compound, symmetry, system, method, remark, result, experimental value
trigonal InGaN2, "P3m1, #156", "V_N[0] center (next to 1 Ga and 3 In), supercell of 32 atoms", DFT (PBEsol), -, average outward movement of the atoms coordinating the defect site -0.053 Å; greatest distance moved by any host atom 0.154 Å, -
PdPtSTe, R3m, "sheet, 3 layers", r2SCAN+D3(BJ), -, average nearest-neighbor distance 2.467 Å; thickness between the outermost atoms 16.39 Å; average layer spacing d_avg 6.315 Å, -
HfZr3CN3, R3m, "Ta substituting for Zr (site 2 of 3), 1 in 12", DFT (PBEsol), -, average DOS within approximately ±0.4 eV of the Fermi level 0.300 states/eV per atom, -
hexagonal CoCu(11-20) surface, "P-6m2, #187", 8.6 Å slab, DFT (PBEsol), doubtful, degree of spin polarisation around EF -66.01 %, -
tetragonal SrCa3Hf2Sn2O12, "P-4, #81", -, DFT (PBEsol), doubtful, orientationally averaged effective hole mass (harmonic average) 1.855 m_e, -
hexagonal lithium bismuthide(10-10) surface, "P63/mmc, #194", 8.3 Å slab, hybrid DFT (HSE06), -, ionization potential 3.81 eV, Li3Bi (Fm-3m): ionisation energy = 3.6 eV (photoemissive threshold)
diaspore (HAlO2), -, "(110)-oriented surface, 5.5 Å slab", DFT (PBE), "doubtful: the cells may differ in a second way, such as a distortion that only some of them made, so their differences needn't come from the stated change", ionization potential 6.95 eV, -
C15 ScAl2, "Fd-3m, #227", "Hf_Sc center, 6.25% Hf doping", r2SCAN+D3(BJ), doubtful, average DOS within approximately ±0.4 eV of the Fermi level 0.479 states/eV per atom, -
In3P2As, P3m1, "Ge substituting for P (site 1 of 2), 25% Ge", revPBE, doubtful, total spin magnetic moment of the cell 0.115 μB; largest local spin magnetic moment μ_spin 0.021 μB, -
rhombohedral gallium(II) sulfide, "R-3m, #166", "2D form, 1L nanosheet", DFT (LDA), -, ionization potential 6.32 eV, GaS (P63/mmc): ionisation energy = 6.5 eV (ultraviolet photoemission in ultrahigh vacuum)
monoclinic MnInV2O8, "C2/m, #12", -, DFT (PBEsol), -, largest local spin magnetic moment μ_spin 2.964 μB, -
α-cristobalite GeO2, P41212, "(001) surface, 10.8 Å film", SevenNet-0 (machine-learned potential), -, E_surf 1.35 J/m^2, -
trigonal SnGe7, "P3m1, #156", "V_Ge[0] center (site 1 of 7), 32-atom cell, Sn-rich growth conditions", DFT (PBEsol), -, formation energy E_f 2.15 eV, -
kotoite-type Mg3B2O6, -, "In_Mg center (site 2 of 2), sublattice concentration 1/12", DFT (PBEsol), -, "a-axis lattice constant 4.552 Å; b 5.489 Å; lattice parameter c 8.400 Å; doped-site bond distance d_avg, averaged over the 6 nearest neighbours 2.321 Å; change in average atomic volume 2.840 %", -
monoclinic Sn4Ge3Si5, "Cm, #8", "V_Ge[0] center (next to 3 Si and 1 Sn), supercell of 36 atoms", DFT (LDA), doubtful, total spin magnetic moment of the cell 0.000 μB, -
orthorhombic IrNiSi2(110) surface, "Pmm2, #25", 6.7 Å slab, DFT (LDA), doubtful: it includes the strain energy of another functional's geometry, E_surf 1.66 J/m^2, -
orthorhombic In2GaPAs2, "Imm2, #44", -, DFT (PBE), -, compression modulus 55 GPa, -
cubic Sr2ZrTiO6, "Fm-3m, #225", -, SevenNet-l3i5+D3(BJ) (machine-learned potential), -, formation enthalpy -3.25 eV/atom, -
monoclinic SnPtSe4, "P2/m, #10", "2D form, 4 monolayers", DFT (LDA), -, conduction band minimum below the vacuum level 5.06 eV, -
triclinic MnBi2Se2Te2, "P1, #1", "I_Se center (next to 3 Bi), sublattice concentration 1/8", DFT (LDA), doubtful, total spin magnetic moment of the cell 0.021 μB; largest local spin magnetic moment μ_spin 4.532 μB, -
hexagonal tantalum mononitride(11-20) surface, "P-6m2, #187", 4.4 Å slab, LDA (VWN), doubtful: it includes the strain energy of another functional's geometry, E_surf 3.71 J/m^2, -
In2Ga2S2TeSe, P31m, -, hybrid DFT (HSE06), -, calculated band-gap energy 0.73 eV, -
rhombohedral Ga3PO7, "R3m, #160", "V_O[0] center (1-fold site), 33-atom supercell, referenced to the pure elements", DFT (LDA), -, formation energy E_f 5.35 eV, -
tetragonal niobium phosphide(110) surface, "I41md, #109", 7.0 Å slab, DFT (PBEsol), -, average nearest-neighbor distance 2.448 Å; geometric slab thickness excluding atomic radii 5.967 Å; minimum atomic pair distance r_min 2.376 Å, -
monoclinic Sc3In2N5, "C2/m, #12", -, PET-OMat-S+D3(BJ) (machine-learned potential), -, wavenumber of the lowest-lying optical phonon at the Brillouin zone centre (negative if imaginary) 128.9 cm-1, -
orthorhombic HfPtSi2(010) surface, "Pmn21, #31", 11.5 Å slab, MACE-MPA-0 (machine-learned potential), -, E_surf 1.67 J/m^2, -
monoclinic hafnia(010) surface, "P21/c, #14", 7.8 Å slab, RPBE, doubtful: it includes the strain energy of another functional's geometry, E_surf 2.23 J/m^2, -
rhombohedral AlBiO3(11-20) surface, "R-3, #148", 7.6 Å slab, DFT (PBEsol), -, average nearest-neighbor distance 1.917 Å; geometric slab thickness excluding atomic radii 6.823 Å; minimum atomic pair distance r_min 1.763 Å, -
trigonal TaSi2C3, "P3m1, #156", -, DFT (PBEsol), -, average DOS within approximately ±0.4 eV of the Fermi level 0.319 states/eV per atom, -
rhombohedral Cd3Hg2S5, "R3m, #160", "Bi_S center (site 1 of 5), 20% Bi doping", DFT (r2SCAN), -, "a-axis lattice constant 4.181 Å; lattice parameter c 54.51 Å; doped-site bond distance d_avg, averaged over the 4 nearest neighbours 2.908 Å; change in average atomic volume 7.258 %", -
monoclinic Ru2CoNiAl2, "P2/m, #10", -, DFT (LDA), -, average DOS within approximately ±0.4 eV of the Fermi level 0.937 states/eV per atom; largest local spin magnetic moment μ_spin 0.000 μB, -
In2GaAlO6, R3, -, vdW-DF-cx, doubtful: it includes the strain energy of another functional's geometry, formation enthalpy -2.09 eV/atom, -